Simulation summary

At the PBEsol level, In2AsSb in P-4m2 shows a shear modulus (Hill average) of 22.60 GPa, a Young's modulus (Hill average) of 58.64 GPa, an elastic constant C11 of 83.02 GPa, an elastic constant C12 of 23.78 GPa, an elastic constant C13 of 38.07 GPa and an elastic constant C33 of 67.80 GPa.

At the r2SCAN level, Sr$_2$LaBiO$_6$ in No. 148 (remark: without LO-TO splitting) shows a top optical phonon of 638 cm-1.

At the PET-OMAD-S+D3(BJ) (machine-learned potential) level, Cs$_2$SrF$_4$ in No. 139 shows a volume of 22.7 Å³/atom.

According to HSE06, Ti4S5O in C2 (remark: doubtful: the cell and its end members may not have kept one structure) has an energy of mixing from Ti2O3 and Ti2S3 in the Immm structure of 88.01 meV/atom.

At the PBE0 level, YGaSe$_3$ in No. 156 shows a computed band gap of 1.73 eV.

At the TASK level, FrAu$_2$CuSe$_2$ in No. 12 (remark: doubtful) shows a mean electron mass of 0.38 m_e.

According to PBEsol, trigonal LiLaSe₂ in P3̄m1 has an energy of formation of -1.64 eV/atom.

In the lab, LaCo2P2 (tetragonal, I4/mmm) at ambient pressure shows an ordered moment of 0.4 μB (for Co). At the HSE06 level, ThCr2Si2-type LaCo$_2$P$_2$ in No. 139 (at 6 GPa) shows a density of states within about 0.2 eV of the Fermi level of 0.407 states/eV per atom, a spin polarisation near the Fermi level of 12.71 % and a largest spin moment on one atom of 0.888 μB.

According to PET-OMat-S (machine-learned potential), Cd2InSbO6 in R3 has a bulk modulus of 138 GPa.

At the r2SCAN0 level, MgBeZn$_2$Se$_4$ in No. 160 (on the lattice of MgBeZn2S4) shows a computed smallest direct gap of 4.632 eV.

At the r2SCAN level, Rb$_2$ZrClBr$_5$ in No. 107 shows an energy of formation of -2.04 eV/atom.

According to PBEsol, WAs$_2$ in No. 187 has a lowest optical phonon at the zone centre (negative if imaginary) of 180.0 cm⁻¹.